RuVP (#216) by PET-MAD-S 1.6 (machine-learned potential) → volume per atom 15.0 Å3/atom
Al4Cu2Fe (#139) by r2SCAN → volume per atom 13.7 Å3/atom
Ba2SrCa (Imm2) by PBEsol → volume per atom 51.3 Å3/atom
MgSiO3 post-perovskite (Cmcm) by PET-OMAD-S (machine-learned potential) → volume per atom 8.2 Å3/atom [measured: MgSiO3 (Pbca): volume = 10.41 Å³/atom (diffraction)]
Al2NP (#26) by PBEsol → volume per atom 14.7 Å3/atom
RhRuHf2 (#225) by MS-PBEl → volume per atom 16.8 Å3/atom
AlGaIn2Sb4 (#38) by LDA → volume per atom 30.8 Å3/atom
HgNiYGe2 (#119) by HISS → volume per atom 18.3 Å3/atom
Ni2SrSi2N (#139), ε_[100] = +2%, uniaxial by LDA → volume per atom 14.1 Å3/atom
SrCaMg4Al2Sn2 (Amm2) by r2SCAN → volume per atom 26.0 Å3/atom
Zn2CdMgO4 (#65) by N12 → volume per atom 10.3 Å3/atom
PtCu2 (Fm-3m) by EAM (force field) → volume per atom 14.5 Å3/atom
PdZrSrBaO6 (#216) by PBEsol → volume per atom 13.1 Å3/atom
GaBP2 (P-4m2), +1% uniaxial strain along [001] by WC → volume per atom 15.8 Å3/atom
nickel trialuminide (NiAl3) (#47) by SCAN → volume per atom 13.7 Å3/atom
Ba4Zr3PbO12 (Im-3m), +1.6% uniaxial strain along [111] by HSE06 → volume per atom 15.0 Å3/atom
AgBaGe (#129) by PET-OMat-S (machine-learned potential) → volume per atom 28.6 Å3/atom
PdY (#63), ε_[010] = +1.2%, uniaxial by MACE-MPA-0 (machine-learned potential) → volume per atom 23.0 Å3/atom
Au3AgTa4Zr4 (#107) by SOGGA → volume per atom 18.5 Å3/atom
In4AsP3 (#221), ε_[110] = +1%, uniaxial by PBEsol → volume per atom 21.0 Å3/atom
La2Au (Immm) by BLYP → volume per atom 35.6 Å3/atom
Ni2Fe2PdCr (#44) by PET-OMat-S (machine-learned potential) (remark: not the ground state) → volume per atom 12.4 Å3/atom
In6AsP2Sb3 (C2/m) by HSE06 → volume per atom 24.6 Å3/atom
BiLi2NaBr6 (#148), biaxially strained by +0.75% in the (0001) plane by r2SCAN+SOC → volume per atom 29.6 Å3/atom